First-principles data

Within DFT-LDA, Na3OI [Pm-3m] (biaxial ε_∥ = -1.2%, (001) plane) is found to have a calculated smallest direct gap of 2.333 eV.

barium cadmium fluoride (BaCdF4) [R-3m] was studied in DFT (PBEsol), where its calculated smallest direct gap equals 4.260 eV.

Within PBEsol+D3(BJ), sodium lanthanum tin oxide (NaLaSn2O6) [Fm-3m] (under an applied pressure of 10 GPa) is found to have a calculated smallest direct gap of 2.253 eV.

Within GW (G0W0@PBE), cubic SrTiO3 is found to have a calculated smallest direct gap of 3.736 eV. Experiment gives SrTiO3 (Pm-3m) a smallest direct gap of 3.75 eV (cubic perovskite, Γ-Γ).

Hf4S7Se [P3m1] was studied in GW (G0W0@PBE), where its calculated smallest direct gap equals 1.648 eV.

Within HSE06@PBE, SiGe [R-3m] is found to have a calculated smallest direct gap of 1.585 eV.

ilmenite-type LiNbO3 [R-3] (+1.2% biaxial strain in the (0001) plane) was studied in HSE06@PBE, where its calculated smallest direct gap equals 5.900 eV. Measurements on unstrained LiNbO3 (R3c) find a smallest direct gap of 4.3 eV (single crystal, 298 K, direct transition).

Within r2SCAN meta-GGA, an isolated sheet of ZrSSe (with the lattice vectors of SnSSe) is found to have a calculated smallest direct gap of 1.032 eV.

CsPbIClBr [Pmmm] was studied in HSE06@PBE, where its calculated smallest direct gap equals 1.905 eV.

Within HSE06@PBE, chalcopyrite ZnGeAs2 [I-42d] (biaxial ε_∥ = -1%, (110) plane) is found to have a calculated smallest direct gap of 0.976 eV. When unstrained ZnGeAs2 (chalcopyrite, I-42d) is measured, the band gap is 1.15 eV (at Γ).

Hf3SnO8 [Amm2] (+1.5% uniaxial strain along [001]) was studied in DFT (PBE), where its calculated smallest direct gap equals 2.836 eV.

Within PBE0@PBE, Ge5SiN8 [R-3m] (-2.4% biaxial strain in the (0001) plane) is found to have a calculated smallest direct gap of 4.147 eV.

Within HSE06 hybrid DFT, AlBN2 [P3m1] ((0001) in-plane biaxial strain of -3.6%, no out-of-plane cell relaxation) is found to have a calculated smallest direct gap of 6.640 eV.

Within GW (G0W0@PBE), GeZrO4 [P-4m2] (on the lattice of HfZrO4) is found to have a calculated smallest direct gap of 0.695 eV.

Hg4GeS6 [Cc] (biaxial ε_∥ = +0.75%, (001) plane) was studied in HSE06@PBE, where its calculated smallest direct gap equals 1.096 eV.

YTaO4 [P-4m2] (at 12 GPa) was studied in GW (G0W0@PBE), where its calculated smallest direct gap equals 4.044 eV. Measurements on YTaO4 (C2/c) at ambient pressure find a band gap of 5.0 eV (transmittance).